formula & space group & case & functional & remark & result & expt. \\
\hline
L12 PdCu$_3$ & - & (111) facet, 4.3 Å film & MEAM (force field) & - & surface energy 1.28 J/m^2 & - \\
molybdenum(VI) oxide-II & - & ultrathin sheet, 1 layer & GLLB-SC & - & direction-averaged hole mass m$_h$ (harmonic mean) 1.385 mₑ & - \\
Ni$_3$PdSiGe$_3$ & Pm & - & PBEsol & doubtful: the k-mesh, or the interpolation on it, may be too coarse & cell parameter a 5.332 Å; b-axis length 3.468 Å & - \\
ordered Sc$_{0.4}$In$_{0.4}$Al$_{0.2}$N & R3m & - & PBEsol & - & cell parameter a 3.163 Å; length of lattice vector c 38.67 Å & - \\
ThCu$_2$ & - & (10$\bar{1}$1)-oriented film, about 10 Å thick & PBEsol & - & theoretical band gap 0.00 eV & - \\
HfTaNbC3 & Imm2 & neutral Hf vacancy, 30-atom cell & rev-vdW-DF2 & - & DOS within ~0.4 eV of E$_F$ 0.261 states/eV per atom & - \\
Al5GaP3As3 & P31m & - & SevenNet-0 (machine-learned potential) & - & heat of formation -0.54 eV atom⁻¹ & - \\
YScF$_6$ & Fm$\bar{3}$m & - & PBE & - & average electronic part of the relative permittivity 2.081; isotropically averaged refractive index n(λ → ∞) 1.443; optical anisotropy Δn (n$_e$ − n$_o$) 0.000 & - \\
rock-salt yttrium antimonide & - & lanthanum atom occupying an yttrium lattice site, 1 in 16 & WC & - & DOS within ~0.4 eV of E$_F$ 0.160 states/eV per atom & - \\
ScInAlGaO$_6$ & Cm & - & SCAN & - & electron band mass 0.35 mₑ & - \\
ZrSnS$_4$ & P2/m & - & PBE+D3(BJ) & without LO-TO splitting & ω$_{max}$(Γ) 328 cm⁻¹ & - \\
Ti4Ni4Si3Ge & Pm & - & LDA & - & heat of formation -0.86 eV atom⁻¹ & - \\
B3 beryllium sulfide & - & neutral beryllium vacancy, 54-atom cell & r²SCAN & - & total spin moment per cell 2 μ_B; largest atomic spin magnetic moment 0.201 μ_B & - \\
ordered Sn$_{0.25}$Si$_{0.75}$ & Pmn2$_1$ & (100) facet, 4.0 Å film, hydrogen-capped & PBEsol & - & theoretical band gap 1.93 eV & - \\
alpha-molybdenum diboride & P6/mmm & sulfur atom occupying a boron lattice site, 1 in 16 & LDA & - & DOS within ~0.4 eV of E$_F$ 0.305 states/eV per atom & - \\
Sb2Se2Te & R-3m & sheet, 1 layer & r2SCAN+D3(BJ) & - & EA 4.49 eV & - \\
InAlSb2 & I-42d & Si substituting for Sb, 1 in 16 & PBE & doubtful: it includes the strain energy of another functional's geometry & substitutional energy 1.07 eV & - \\
LuSc$_2$TaO$_7$ & C222$_1$ & - & PBEsol & - & heat of formation -3.42 eV atom⁻¹ & - \\
SnGeO4 & Pmn21 & neutral O vacancy (next to 2 Ge and 1 Sn), 24-atom cell & HSE06 & - & theoretical widest DOS gap near the Fermi level E$_F$ 1.636 eV; theoretical gap between the highest occupied and lowest unoccupied levels 1.636 eV & - \\
AuCuSn$_2$ & R3 & - & PBEsol & - & volume 20.5 Å^3/atom & - \\
tetragonal bismuth oxide bromide & P4/nmm & ultrathin sheet, 3 layers & HSE06@PBE & - & theoretical band gap 3.10 eV & bulk BiOBr (matlockite (PbFCl type), P4/nmm): band gap 2.8 eV (approximate) \\
Ni$_2$AuSn & Fm$\bar{3}$m & - & PBEsol & - & K$_0$ 173 GPa & - \\
TiO$_2$ (titanium dioxide) & P3$_2$21 & - & MACE-MPA-0 (machine-learned potential) & - & volume 19.7 Å^3/atom & TiO2 (P42/mnm): volume 10.39 Å³/atom (300 K, diffraction) \\
ordered TaW$_{0.5}$Mo$_{0.5}$S$_4$ & Cm & - & PET-OMAD-S (machine-learned potential) & doubtful: it includes the strain energy of another functional's geometry & energy relative to the composition-weighted average of W$_3$MoS$_8$ and Ta$_3$MoS$_8$ in their Cm forms -9.266 meV/atom & - \\